Ru-Ir-Co compound RuIr₂Co₉ (space group P-6m2, no. 187) by r2SCAN meta-GGA (remark: doubtful: it includes the strain energy of another functional's geometry) → ΔEf 0.09 eV/atom
Pb₃SSeTe (space group C2/m, no. 12) by PET-MAD-S 1.6 (machine-learned potential) → ΔEf -0.62 eV/atom
Be₂ZnCdSi₄P₈ (space group C2, no. 5) by optB86b-vdW (remark: doubtful: it includes the strain energy of another functional's geometry) → ΔEf -0.22 eV/atom
Pt3Cu4 (space group I4/mmm) by r²SCAN+SOC (remark: doubtful: it includes the strain energy of another functional's geometry) → ΔEf -0.11 eV/atom
Ta₂Mo₂C₃ (tantalum molybdenum carbide) (space group C2/m, no. 12) by DFT (PBEsol) → ΔEf -0.45 eV/atom
La₂YCu₃O₆ (lanthanum yttrium copper oxide) (space group C2/m, no. 12) by DFT-LDA (remark: doubtful: it includes the strain energy of another functional's geometry) → ΔEf -2.48 eV/atom
Zn₃CdHgSeTe₄ (space group Pm, no. 6) by DFT-LDA (remark: doubtful: it includes the strain energy of another functional's geometry) → ΔEf -0.33 eV/atom
RbMgAuTe₂ (rubidium magnesium gold telluride) (space group Cmme, no. 67) by PBEsol+D3 (remark: doubtful: it includes the strain energy of another functional's geometry) → ΔEf -0.69 eV/atom
Li5CuSb2S8 (space group P1) by DFT (PBEsol) → ΔEf -0.75 eV/atom
AlGaPbBr₆ (aluminum gallium lead bromide) (space group R3, no. 146) by rev-vdW-DF2 → ΔEf -1.12 eV/atom
Ti2Ni (space group Fd-3m) by AM05 (remark: doubtful: it includes the strain energy of another functional's geometry) → ΔEf -0.27 eV/atom; vs lab value: formation enthalpy -83.68 kJ/mol (298 K)
BaSi4O9 (space group P-6c2) by r2SCAN meta-GGA → ΔEf -3.14 eV/atom
Co-Ag-Cu compound Co₂Ag₂Cu (space group C2/m, no. 12) by DFT (PBEsol) → ΔEf 0.32 eV/atom
RuCo2AlC (space group P4/mmm) by DFT (PBEsol) → ΔEf -0.24 eV/atom
CaRuO3 (space group Cmcm) by MS2 (remark: doubtful: it includes the strain energy of another functional's geometry) → ΔEf -1.97 eV/atom
InGa3Al2AsSb5 (space group P1) by DFT (PBEsol) → ΔEf -0.13 eV/atom
Ga₄Al₃InAs₄Sb₄ (space group Cm, no. 8) by r2SCAN meta-GGA → ΔEf -0.14 eV/atom
CdZn₂STeSe (space group Cm, no. 8) by r2SCAN meta-GGA → ΔEf -0.73 eV/atom
Ba₃SrTa₂O₉ (barium strontium tantalum oxide) (space group P-3m1, no. 164) by r²SCAN+rVV10 → ΔEf -3.37 eV/atom
K₂HOBr (space group P2₁/m, no. 11) by PBEsol+D3 (remark: doubtful: it includes the strain energy of another functional's geometry) → ΔEf -1.65 eV/atom
Ta-Pt-Ni compound TaPt₃Ni (space group C2/c, no. 15) by PET-OMat-S (machine-learned potential) → ΔEf -0.54 eV/atom
Ba₂ZnAsSb (space group Cmc2₁, no. 36) by BLYP+D3(BJ) (remark: doubtful: it includes the strain energy of another functional's geometry) → ΔEf -1.01 eV/atom
CaMgIn (space group Pnma) by SCAN+rVV10 (remark: doubtful: it includes the strain energy of another functional's geometry) → ΔEf -0.46 eV/atom
yttrium aluminum garnet (Y₃Al₅O₁₂) by r2SCAN meta-GGA → ΔEf -3.58 eV/atom; vs lab value: formation enthalpy -7177 kJ/mol, or -3.719 eV/atom (298 K, calorimetry)
Rb-Cd-Pb compound Rb₂CdPb (space group Cmcm, no. 63) by TPSS (remark: doubtful: it includes the strain energy of another functional's geometry) → ΔEf -0.11 eV/atom
PtNi2Cu3 (space group Cm) by MACE-MPA-0 (machine-learned potential) → ΔEf -0.03 eV/atom
Co-Ag compound Co₅Ag₃ (space group Cmmm, no. 65) by HSE06 hybrid DFT (remark: doubtful: it includes the strain energy of another functional's geometry) → ΔEf 0.18 eV/atom
RbHoS₂ (rubidium holmium sulfide) (space group R-3m, no. 166) by DFT (PBEsol) (remark: not the ground state) → ΔEf -1.84 eV/atom
Rh-Ni-Ga compound Rh₃NiGa₂ (space group P4/mmm, no. 123) by DFT (PBEsol) → ΔEf -0.44 eV/atom
Mo₂Se₃Te (space group C2/m, no. 12) by rVV10 → ΔEf -0.48 eV/atom
ZrTi₂AgN (zirconium titanium silver nitride) (space group P4/mmm, no. 123) by rev-vdW-DF2 (remark: doubtful: it includes the strain energy of another functional's geometry) → ΔEf -0.85 eV/atom
Na2PtI6 (space group R-3) by rev-vdW-DF2 → ΔEf -0.92 eV/atom